DFT results

formula, symmetry, functional, remark, result, experimental value
lanthanum sulfide, No. 62, RPBE, -, longitudinal sound speed 4.56 km s⁻¹; shear sound velocity 2.41 km s⁻¹; Debye temperature T_D 270 K, Debye temperature = 317 K (α)
Dy3Ga5O12 garnet, -, PBE0, 4f levels left out, calculated E_gap 6.01 eV, -
copper sulfate, No. 62, vdW-DF2, -, V/N 12.4 Å^3/atom, volume = 11.30 Å³/atom (diffraction)
monticellite (calcium magnesium orthosilicate), No. 62, optB86b-vdW, -, shear modulus of a randomly oriented polycrystal 56.3 GPa; aggregate Young's modulus 144 GPa; aggregate Poisson's ratio 0.275; elastic constant C11 149 GPa; elastic constant C12 77.3 GPa; elastic constant C13 59.9 GPa, "shear modulus = 55.2 GPa (monticellite (olivine), single crystal, 298 K, isotropic average)"